{"formula": "RbLi2As", "sg": "No. 166", "xc": "MACE-MPA-0 (machine-learned potential)", "remark": "without LO-TO splitting", "maximum zone-center phonon frequency (no LO-TO splitting) [cm-1]": 405}
{"formula": "La2Ti4Pd3Rh", "sg": "No. 38", "xc": "PET-MAD-S 1.6 (machine-learned potential)", "remark": "doubtful: it relaxed to a cell whose proportions differ from the given one's by over 8%", "compression modulus [GPa]": 93}
{"formula": "Ca2HfVN4", "sg": "No. 10", "case": "fixed Ca2HfTaN4 cell", "xc": "DFT (PBEsol)", "net spin moment [μB/atom]": 0.07}
{"formula": "HP3-silicon disulfide", "case": "under biaxial strain of +1.6% in the (001) plane", "xc": "DFT (r2SCAN)", "cell volume per atom [Å3/atom]": 22.6, "measured": "unstrained SiS2 (I-42d): volume 21.34 Å³/atom (diffraction)"}
{"formula": "HfCrPt4", "sg": "No. 47", "xc": "DFT (PBEsol)", "remark": "not the ground state", "DOS within ~0.2 eV of E_F [states/eV per atom]": 0.699, "spin polarisation in the vicinity of the Fermi level [%]": 19.54, "arithmetic mean of the Voigt and Reuss shear moduli [GPa]": 87.24, "Hill Young's modulus E_H [GPa]": 231.5, "maximum local spin moment [Bohr magnetons]": 1.968, "polycrystalline Poisson's ratio ν (Hill average)": 0.327}
{"formula": "Li3TaSe2Te2", "sg": "No. 35", "case": "under uniaxial strain of -0.75% in the [010] direction", "xc": "DFT (PBEsol)", "cell volume per atom [Å3/atom]": 32.0}
{"formula": "SrCa2Ga4", "sg": "No. 71", "case": "under biaxial strain of +3.6% in the (001) plane", "xc": "HSEsol", "cell volume per atom [Å3/atom]": 27.2}
{"formula": "ordered Mg0.2Hg0.4Zn0.4Te", "sg": "No. 160", "xc": "PET-OMat-S (machine-learned potential)", "cell volume per atom [Å3/atom]": 33.4}
{"formula": "moganite (SiO2)", "sg": "C2/c", "case": "+3% biaxial strain in the (100) plane, other dimensions held", "xc": "HSE12s", "computed lowest direct bandgap [eV]": 8.206, "elastic strain energy [meV per atom]": 4.658, "mean in-plane stress σ_∥ (positive = tensile) [GPa]": 2.150, "measured": "unstrained SiO2 (P42/mnm): optical gap 8.75 eV (single crystal, 290 K, optical absorption threshold)"}
{"formula": "K2MgSnTe4", "sg": "No. 121", "xc": "vdW-DF2", "cell volume per atom [Å3/atom]": 37.8}
{"formula": "ordered YAl0.5Ga0.5O2S", "sg": "No. 107", "xc": "r2SCAN+rVV10", "electron band mass [m₀]": 0.33}
{"formula": "3R-molybdenum(IV) sulfide", "sg": "No. 160", "case": "applied [1-100]–[0001] shear of +3.6%", "xc": "HSE06+D3", "lowest optical-branch frequency at the BZ center (negative for an imaginary mode) [cm-1]": 300.3}